1. hcp Fe (P63/mmc), -1.5% biaxial strain parallel to (11-20): DFT-PBEsol volume 10 Å³/atom; vs expt.: unstrained Fe (Im-3m): volume 11.64 Å³/atom (10 K, diffraction)
2. WVN (C2/m): DFT-PBEsol volume 11 Å³/atom
3. Co2ZrGe2 (I4/mmm), -1.6% biaxial strain in the (110) plane: HSE03 volume 14 Å³/atom
4. MgPdF6 (Fm-3m): SevenNet-l3i5 (machine-learned potential) volume 15 Å³/atom; vs expt.: MgPdF6 (R-3): volume 12.06 Å³/atom (diffraction)
5. ordered NbAs0.25P0.75 (Pmm2): DFT-HSE06 volume 16 Å³/atom
6. R-Nb2O5, -3% uniaxial deformation along [001]: DFT-HSE06 volume 14 Å³/atom; vs expt.: unstrained Nb2O5 (C2/m): volume 14.64 Å³/atom (diffraction)
7. In2GaTeSe2 (P3m1), -1.6% uniaxial deformation along [11-20]: rVV10 volume 31 Å³/atom
8. CrB-type TaB, -0.75% uniaxial deformation along [001]: DFT-HSE06 volume 11 Å³/atom; vs expt.: unstrained TaB (Cmcm): volume 11.21 Å³/atom (diffraction)
9. CdHgZn3Te5 (Imm2): DFT-r2SCAN volume 31 Å³/atom
10. SrCuNiZn2 (Cmcm): MACE-MPA-0 (machine-learned potential) volume 19 Å³/atom
11. YZrAs (P4/nmm): DFT-r2SCAN volume 22 Å³/atom
12. ordered Ge0.3Si0.7 (Imm2), +0.5% uniaxial deformation along [010]: DFT-HSE06 volume 21 Å³/atom
13. Al2Ga3Sb2As3 (Cm): PET-OMAD-S (machine-learned potential) volume 25 Å³/atom
14. Rb2NaRhF6 (Fm-3m): B1WC volume 15 Å³/atom; vs expt.: volume 15.31 Å³/atom (diffraction)
15. GaPO4 (C2221): GAM volume 15 Å³/atom; vs expt.: volume 13.89 Å³/atom (diffraction)
16. MgVSn (P4/nmm), at 4 GPa: HSE12s+SOC volume 19 Å³/atom